Computed values

Calculations on L12 FePd3 with optB88-vdW yield a lattice parameter a of 3.886 Å. Experiment gives it a = 3.854 Å (ordered AuCu3 type, 296 K, X-ray powder diffraction).
Calculations on BaCrO4 in Pnma with BLYP yield a lattice parameter a of 9.213 Å, a lattice constant b of 5.826 Å and a lattice parameter c of 7.517 Å. Experimentally, BaCrO4 (Pnma) has a = 9.117, b = 5.526, c = 7.335 Å (powder X-ray diffraction at ambient conditions, on the paper's own axes).
Calculations on beta-CdP2 in P43212 with BLYP yield a lattice parameter a of 5.481 Å and a lattice parameter c of 20.316 Å. As measured, it has a = 5.277, c = 19.753 Å.
Calculations on BaCuSF in P4/nmm with B3LYP yield a lattice parameter a of 4.187 Å and a lattice parameter c of 9.218 Å. As measured, it has a = 4.123, c = 9.033 Å.
Calculations on thallium tantalum sulfide (Tl4Ta2S11) in P-1 with vdW-DF2 yield a lattice parameter a of 8.284 Å, a lattice constant b of 9.212 Å, a lattice parameter c of 13.898 Å, a lattice angle α of 71.28 degrees, an angle β between lattice vectors a and c of 89.16 degrees and a lattice angle γ of 85.90 degrees.
Calculations on Zr2Ag intermetallic in I4/mmm with MS2 yield a lattice parameter a of 3.261 Å and a lattice parameter c of 11.871 Å. When it is measured, a = 3.246, c = 12.004 Å (diffraction).
With vdW-DF-cx, we obtain for Pr2Te4O11 in C2/c a lattice parameter a of 12.668 Å, a lattice constant b of 5.217 Å, a lattice parameter c of 16.285 Å and an angle β between lattice vectors a and c of 106.45 degrees.
Calculations on lorándite TlAsS2 with r²SCAN+D3 yield a lattice parameter a of 6.118 Å, a lattice constant b of 11.374 Å, a lattice parameter c of 12.360 Å and an angle β between lattice vectors a and c of 104.68 degrees.